compound, space group, case, theory, remark, result, measured
SC16 AsGa, -, P = 4 GPa, revPBE, -, average volume per atom 21.5 Å3/atom, AsGa (F-43m) at ambient pressure: volume = 22.59 Å³/atom (diffraction)
Al4TeSe2S, P3m1, -, SevenNet-l3i5+D3(BJ) (machine-learned potential), -, arithmetic mean of the Voigt and Reuss shear moduli 13.46 GPa; Hill Young's modulus E_H 35.41 GPa; c11 74.06 GPa; c12 27.02 GPa; c13 15.00 GPa; c33 41.40 GPa, -
Ruddlesden-Popper Ba₂O₄Sn, -, -, CHGNet 0.3.0+D3(BJ) (machine-learned potential), -, softest optical mode frequency at q = 0 (negative if unstable) 73.63 cm-1, -
O₆Si₂Sn, C222, -, PBE, -, theoretical E_g^dir 3.395 eV, -
AlTaO4, P-4m2, -, LDA, -, average volume per atom 9.5 Å3/atom, AlTaO4 (C2/m): volume = 11.73 Å³/atom (diffraction)
Ge₂SrZn₂, I4/mmm, P = 0.5 GPa, MACE-MPA-0 (machine-learned potential), -, average volume per atom 20.7 Å3/atom, -
ordered Si₀.₅Ge₀.₅, Pmma, "under biaxial strain of -3% in the (010) plane, other dimensions fixed", PET-OMAD-S (machine-learned potential), -, "strain energy E_s 23.59 meV/atom; average in-plane normal stress (+ tensile, − compressive) -6.262 GPa", -
CeRu₂Si₂, I4/mmm, -, r2SCAN, without LO-TO splitting, ω_max(Γ) 393 cm-1, -